Calculated properties

Q: What does rev-vdW-DF2 give for SnGeSbP (space group P4mm)?
A: The heat of formation is 0.04 eV per atom.

Q: What does Boltzmann equation in PET-MAD, on a structure that the potential relaxed and DFT didn't give for ZnGaON (space group Pna2₁) (temperature: 300)?
A: The relative weight of the Wigner coherence term in κ_lat at 300 K (BTE with an ML interatomic potential) is 0.77 %, the relative weight of the four-phonon channel in the scattering of phonons that carry heat, from MLIP-based Boltzmann transport at 300 K is 6.5 %, the phonon mean-free-path at a normalised accumulated thermal conductivity of 0.5 at 300 K (Peierls–Boltzmann equation, ML interatomic potential) is 174.6 nm, the lattice contribution to the a-axis thermal conductivity at 300 K (MLFF + BTE) is 32.80 W m⁻¹ K⁻¹, the MLIP-based phonon thermal conductivity in the b direction at 300 K from Boltzmann transport theory is 29.06 W m⁻¹ K⁻¹ and the c-axis phonon thermal conductivity κph at T = 300 K (Boltzmann transport equation, MLFF) is 30.19 W m⁻¹ K⁻¹.

Task: estimate the evGW0 from r2SCAN result for calcium lead selenide (Ca₃PbSe₄) (space group Pm3̄m).
Answer: Eg^dir (evGW₀) 1.97 eV

Q: What does r2SCAN give for Te₂S (space group C2)?
A: The mass per unit volume is 4.96 g/cm^3, the energy above the lowest-energy combination of other phases is 28 meV per atom and the energy of cohesion is 2.47 eV per atom.

Q: What does HSEsol give for MgAuSeI (space group Pmc2₁)?
A: The static k value is 6.2.

Task: estimate the r2SCAN result for LaCu2Ga8 (space group I4/mmm).
Answer: total magnetic moment per atom 0.00 μB per atom

Q: What does HSE06 with spin-orbit coupling where it matters, over all directions give for thallium calcium sulfide (Tl₂CaS₂) (space group R3̄m)?
A: The average electron effective mass is 1.00 m0.

Task: estimate the r2SCAN result for Hf2TiIr3Bi2Sb (space group I-4m2).
Answer: rigidity modulus 65 GPa and Young's modulus 172 GPa

Q: What does r2SCAN+rVV10 give for strontium bismuth antimonide (SrBiSb) (space group Cmmm)?
A: The mass per unit volume is 7.15 g/cm^3, the energy above the lowest-energy combination of other phases is 24 meV per atom, the energy of cohesion is 3.19 eV per atom and the DOS at the Fermi level is 0.29 per eV per atom.

Task: estimate the time-dependent r2SCAN result for osmium iridium boride (Os₂IrB₆) (space group Cmcm).
Answer: main peak position of the TDDFT energy-loss function 27.9 eV

Q: What does r2SCAN give for Nb₆GeSb (space group Pm3̄)?
A: The total magnetic moment per atom is 0.00 μB per atom.

Q: What does r2SCAN give for the (100) face of magnesium zinc oxide (MgZn₂O₃) (space group Cmc2₁)?
A: The ionization energy is 6.47 eV.

Q: What does rev-vdW-DF2 give for Ta10Sb5As2Te (space group Pm)?
A: The mass per unit volume is 12.28 g/cm^3, the energy above the lowest-energy combination of other phases is 15 meV per atom and the DOS at the Fermi level is 0.39 per eV per atom.

Task: estimate the HSE06+D3, of the electrons alone, at long wavelengths result for AgBTe₂ (space group I4̄2d).
Answer: birefringence magnitude 0.130 and refraction index 3.053

Task: estimate the HSE06 result for GaSe3 (space group P-1).
Answer: heat of formation -0.42 eV per atom

Q: What does r2SCAN, of the electrons alone, at long wavelengths give for KBaTiNbO₆ (space group R3m)?
A: The birefringence magnitude is 0.103 and the refraction index is 2.260.

Task: estimate the r2SCAN result for La₂HfTiO₄N₂ (space group Pc).
Answer: mass per unit volume 7.51 g/cm^3, energy above the lowest-energy combination of other phases 17 meV per atom and energy of cohesion 7.03 eV per atom

Q: What does r2SCAN give for magnesium aluminum boride (Mg₂AlB₆) (space group P6/mmm)?
A: The TDDFT absorption depth at 30.4 nm is 99.7 nm, the TDDFT absorption depth at 58.4 nm is 14.1 nm, the 30.4 nm reflectivity calculated with time-dependent DFT is 0.42 % and the 58.4 nm reflectivity calculated with time-dependent DFT is 20.4 %.

Q: What does HSE06, on the structure from r2SCAN, of the electrons alone, at long wavelengths give for OI-TiO₂ (space group Pbca)?
A: The optical birefringence from the HSE06 hybrid functional is 0.186 and the index of refraction calculated with HSE06 is 2.557.
Measurements on TiO2 (Pbca) find a size of the birefringence of 0.122 (brookite, single crystal, at 589 nm) and a refractive index of 2.7 (brookite).

Task: estimate the r2SCAN result for chromium technetium carbide (Cr₃Tc₂C₄) (space group R3m).
Answer: mass per unit volume 7.97 g/cm^3, energy above the lowest-energy combination of other phases 89 meV per atom, energy of cohesion 5.88 eV per atom and DOS at the Fermi level 0.45 per eV per atom

Task: estimate the r2SCAN result for the (13̄1) face of gadolinium yttrium oxide (Gd₃Y₁₃O₂₄) (space group P1).
Answer: specific surface energy 1.07 J/m^2

Q: What does r2SCAN give for BaSr4MoN4 (space group P4/nbm)?
A: The cell volume per atom is 25.7 Å³/atom.

Q: What does rev-vdW-DF2 give for Ga2S3 (space group R-3m)?
A: The cell volume per atom is 19.1 Å³/atom.
As measured, Ga2S3 (Cc) has a volume of 21.34 Å³/atom (294 K, diffraction).

Task: estimate the r2SCAN result for AlTi₄Si₂N₈ (space group R3m).
Answer: cell volume per atom 10.0 Å³/atom